{"compound": "MoO2", "space_group": "P42/mnm", "system": "on the lattice of PbO2", "method": "HSE06", "net magnetic moment μ [Bohr magnetons per atom]": 0.7}
{"compound": "NbPtSi2 (niobium platinum silicide)", "space_group": "Pmmm", "method": "PET-OMAD-S (machine-learned potential)", "Voigt–Reuss–Hill shear modulus [GPa]": 60.57, "VRH Young's modulus [GPa]": 165.0, "Hill-averaged Poisson ratio": 0.362, "longitudinal wave velocity of the polycrystalline aggregate [km s⁻¹]": 5.294, "transverse elastic wave velocity in the polycrystal [km s⁻¹]": 2.461, "Debye temperature from elastic constants [K]": 340.0}
{"compound": "CdCl2 (cadmium chloride)", "space_group": "P-4m2", "method": "GW (G₀W₀@PBE)", "calculated band gap [eV]": 5.0, "expt.": "CdCl2 (phase not stated): band gap 6.7 eV (35 K, approximate, onset of interband transition above exciton peak, reflectance)"}
{"compound": "NaNb2O5", "space_group": "Cmmm", "method": "r2SCAN", "D_calc [g/cm3]": 4.907, "mean nearest-neighbour distance [Å]": 2.076, "lattice parameter a [Å]": 4.067, "lattice parameter b [Å]": 12.31, "lattice parameter c [Å]": 3.902, "mean distance between the niobium site and the 5 closest atoms [Å]": 1.984}
{"compound": "zinc-blende CdTe", "space_group": "F-43m", "system": "at 3 GPa", "method": "PBEsol", "average volume per atom [Å3/atom]": 32, "expt.": "CdTe (F-43m) at ambient pressure: volume 34.01 Å³/atom (diffraction)"}
{"compound": "Ta2NbCo9 intermetallic", "space_group": "P-3m1", "method": "PW91", "DOS near EF (about ±0.4 eV) [states/eV per atom]": 1.108}
{"compound": "δ-GaSe", "space_group": "P63mc", "system": "uniaxial strain ε = +0.5% along [11-20]", "method": "r²SCAN+D3(BJ)", "average lateral strain [%]": -0.100}
{"compound": "GeSSe", "space_group": "P21/m", "method": "PET-OMat-S (machine-learned potential)", "remark": "doubtful: it includes the strain energy of another functional's geometry", "ΔEf [eV atom⁻¹]": -0.1}
{"compound": "TaBaNO2", "space_group": "P4/mmm", "method": "HSEsol", "calculated lowest direct bandgap [eV]": 1.412}
{"compound": "high quartz (SiO2)", "system": "uniaxial strain ε = +2% along [11-20]", "method": "PBE", "lattice parameter c [Å]": 5.530, "D_calc [g/cm3]": 2.355, "mean nearest-neighbour distance [Å]": 1.625, "shortest center-to-vertex distance in the Si coordination polyhedron [Å]": 1.624, "largest Si–ligand distance in the first coordination shell [Å]": 1.629, "average lateral strain [%]": -0.653, "expt.": "unstrained SiO2 (high quartz, P6222): c = 5.45 Å (high-temperature form); unstrained SiO2 (β-quartz, P6222): density 2533 kg/m³ (high-temperature phase)"}
{"compound": "TaVSe5 (tantalum vanadium selenide)", "space_group": "I4mm", "system": "at 4.5 gigapascals", "method": "PW91", "DOS near EF (about ±0.2 eV) [states/eV per atom]": 0.615, "largest local magnetic moment (spin contribution) [Bohr magnetons]": 0.054}
{"compound": "B2 AlNi", "space_group": "Pm-3m", "system": "lattice fixed to that of RuAl", "method": "RPBE", "remark": "without LO-TO splitting", "ω_max(Γ) [1/cm]": 223}
{"compound": "WTeMo2O12", "space_group": "Cm", "system": "biaxial ε∥ = -1.5%, (001) plane", "method": "optB88-vdW", "strain energy Es [meV per atom]": 6.933, "mean in-plane stress σ∥ (positive = tensile) [GPa]": -5.311}
{"compound": "CoNiSi2 (cobalt nickel silicide)", "space_group": "Pmn21", "system": "biaxial ε∥ = +1%, (100) plane", "method": "PET-OMat-S (machine-learned potential)", "average volume per atom [Å3/atom]": 12}
{"compound": "ZrSi4GeN8", "space_group": "I-4", "method": "PBE", "average volume per atom [Å3/atom]": 11}
{"compound": "Bi2S3 (bismuth sulfide)", "space_group": "R-3m", "method": "vdW-DF-cx", "calculated lowest direct bandgap [eV]": 0.681, "expt.": "Bi2S3 (Pnma): smallest direct gap 1.7 eV (electrodeposited film)"}
{"compound": "Ga3Al5N8", "space_group": "Cm", "method": "r2SCAN", "remark": "doubtful: it includes the strain energy of another functional's geometry", "ΔEf [eV atom⁻¹]": -1.2}
{"compound": "Mn2GaAl2Si (manganese gallium aluminum silicide)", "space_group": "P4mm", "method": "PBE", "net magnetic moment μ [Bohr magnetons per atom]": 0.6}
{"compound": "ordered K0.5Na0.5I", "space_group": "R-3m", "method": "PBEsol", "remark": "without LO-TO splitting", "ω_max(Γ) [1/cm]": 151}
{"compound": "Ca3PbS (calcium lead sulfide)", "space_group": "Pm-3m", "system": "at 1 gigapascals", "method": "PBEsol", "lattice parameter a [Å]": 5.230, "D_calc [g/cm3]": 4.173, "mean nearest-neighbour distance [Å]": 2.832, "mean distance between the sulfur site and the 6 closest atoms [Å]": 2.615}
{"compound": "Na8MnP4 (sodium manganese phosphide)", "space_group": "Fd-3m", "method": "PBE", "average volume per atom [Å3/atom]": 23}
{"compound": "PAsO4", "space_group": "Pnma", "system": "under biaxial strain of -3% in the (100) plane, other dimensions fixed", "method": "LDA", "effective mass of electrons [m_0]": 1.17}
{"compound": "RbCuAlN2 (rubidium copper aluminum nitride)", "space_group": "P-4m2", "method": "HSEsol", "largest local magnetic moment (spin contribution) [Bohr magnetons]": 0.538}
{"compound": "ordered CdSe0.625Te0.375", "space_group": "P3m1", "system": "biaxial ε∥ = -1%, (0001) plane", "method": "PBEsol", "strain energy Es [meV per atom]": 1.716, "mean in-plane stress σ∥ (positive = tensile) [GPa]": -0.781}
{"compound": "D022 Al3V", "method": "PBE", "remark": "doubtful", "DOS near EF (about ±0.2 eV) [states/eV per atom]": 0.207}
{"compound": "Co5Ru2Ge2Si2", "space_group": "P3m1", "method": "MACE-MPA-0 (machine-learned potential)", "Voigt–Reuss–Hill shear modulus [GPa]": 51.80, "VRH Young's modulus [GPa]": 142.2, "elastic modulus C11 [GPa]": 297.6, "elastic modulus C12 [GPa]": 185.5, "elastic modulus C13 [GPa]": 126.8, "elastic modulus C33 [GPa]": 232.8}
{"compound": "fluorite-type CoSi2", "system": "uniaxial strain ε = -3% along [111]", "method": "r2SCAN", "wavenumber of the lowest-lying optical phonon at the Brillouin zone centre (negative if imaginary) [1/cm]": 343.1}
{"compound": "ordered W0.75Mo0.25Te2", "space_group": "Pm", "system": "at 8 gigapascals", "method": "PBEsol", "calculated band gap [eV]": 0.0}
{"compound": "GaAl2N3 (gallium aluminum nitride)", "space_group": "P3m1", "system": "P3m1 site ordering, fraction of unlike pairs = 33%", "method": "PBEsol", "average volume per atom [Å3/atom]": 11}
{"compound": "RuPd2NiGe2", "space_group": "P-4m2", "system": "-0.5% biaxial strain in the (001) plane", "method": "PBEsol", "calculated band gap [eV]": 0.0}
{"compound": "ordered Ge0.75Si0.25O2", "space_group": "P2/m", "method": "PBE", "average volume per atom [Å3/atom]": 9}
{"compound": "ordered Sn0.5Ge0.5", "space_group": "C2/m", "method": "PBEsol", "lattice parameter a [Å]": 6.130, "lattice parameter b [Å]": 5.589, "lattice parameter c [Å]": 6.012, "D_calc [g/cm3]": 7.029, "mean nearest-neighbour distance [Å]": 2.730, "∠(a, c) of the conventional cell [degrees]": 118.6}